Simulation summary

At the r²SCAN+U level, K₂MnV₂O₇ (space group C2/m) shows a cell volume per atom of 16 Å³ per atom. According to r²SCAN, CaLaNiO₄ (space group P4/mmm) has a cell volume per atom of 12 Å³ per atom. At the r²SCAN level, ThSbO (space group C2/m) shows a cell volume per atom of 22 Å³ per atom. At the PBE level, LiCu₃ZrS₄ (space group P4̄3m) shows a cell volume per atom of 20 Å³ per atom. According to r²SCAN+rVV10, Li2RhCdSn (space group R3m) has a cell volume per atom of 17 Å³ per atom. According to r²SCAN, alpha-AgVO3 (space group C2/c) has a cell volume per atom of 14 Å³ per atom. Measurements on it find a volume of 14.08 Å³/atom (diffraction). At the r²SCAN level, Ba₂NbN₃ (space group C2/c) shows a cell volume per atom of 20 Å³ per atom. At the r²SCAN level, Pb₂OF₄ (space group C2/c) shows a cell volume per atom of 18 Å³ per atom. At the r²SCAN level, BeV₂N₄ (space group I4̄) (spin-unpolarized) shows a cell volume per atom of 11 Å³ per atom. At the r²SCAN level, MnZnAs (space group P4/nmm) shows a cell volume per atom of 16 Å³ per atom. According to r²SCAN, Ba2LaRuO6 (space group R-3) has a cell volume per atom of 16 Å³ per atom. In the lab, Ba2LaRuO6 (P-1) shows a volume of 15.59 Å³/atom (diffraction). At the r²SCAN level, Zr4RuRh (space group I422) shows a cell volume per atom of 20 Å³ per atom. At the r²SCAN level, Cs₂NiBr₆ (space group Fm3̄m) shows a cell volume per atom of 34 Å³ per atom. According to r²SCAN, Cs₂NiO₃ (space group Cmcm) has a cell volume per atom of 22 Å³ per atom. At the r²SCAN level, TiRhPd2 (space group P4/mmm) shows a cell volume per atom of 14 Å³ per atom. At the r²SCAN level, In4SbP3 (space group P-4m2) shows a cell volume per atom of 28 Å³ per atom. At the r²SCAN+rVV10 level, KCrSe₂ (space group R3̄m) shows a cell volume per atom of 23 Å³ per atom. According to r²SCAN, Cs₂PdTeO₅ (space group C2/m) has a cell volume per atom of 18 Å³ per atom. At the r²SCAN+rVV10 level, Fr2CdSnPo4 (space group I-42m) shows a cell volume per atom of 43 Å³ per atom. According to r²SCAN+U, orthorhombic CaVO₃ has a cell volume per atom of 11 Å³ per atom. According to HSE06, Sr₂Hf₂Ta₂O₁₁ (space group C2/c) has a cell volume per atom of 13 Å³ per atom. At the r²SCAN level, Tm₃InB (space group Pm3̄m) shows a cell volume per atom of 24 Å³ per atom. At the r²SCAN+rVV10 level, Gd₃NCl₆ (space group C2/m) shows a cell volume per atom of 26 Å³ per atom. According to r²SCAN, CsLaCdTe₃ (space group R3m) has a cell volume per atom of 41 Å³ per atom. Experimentally, CsLaCdTe3 (Cmcm) has a volume of 39.28 Å³/atom (293 K, diffraction). At the r²SCAN level, Tl4CuOF4 (space group P4/nmm) shows a cell volume per atom of 20 Å³ per atom. At the r²SCAN+rVV10 level, KAu₃S₂ (space group R3̄m) shows a cell volume per atom of 29 Å³ per atom. According to r²SCAN0, orthorhombic YF3 (space group Pnma) has a cell volume per atom of 12 Å³ per atom. In experiments on it, the volume is 11.96 Å³/atom (diffraction). According to r²SCAN+rVV10, RbFeTe₂ (space group Cccm) has a cell volume per atom of 34 Å³ per atom. At the PBE level, Mg2NiMnO4 (space group P4/mmm) shows a cell volume per atom of 10 Å³ per atom. According to vdW-DF3-opt2, TlBi₃O₄Br₄ (space group Amm2) has a cell volume per atom of 21 Å³ per atom. At the r²SCAN level, ScAsO₄ (space group P4/nbm) shows a cell volume per atom of 10 Å³ per atom. According to PBE, Zr₂Nb₃GaSn₃ (space group P6₃/mcm) has a cell volume per atom of 20 Å³ per atom.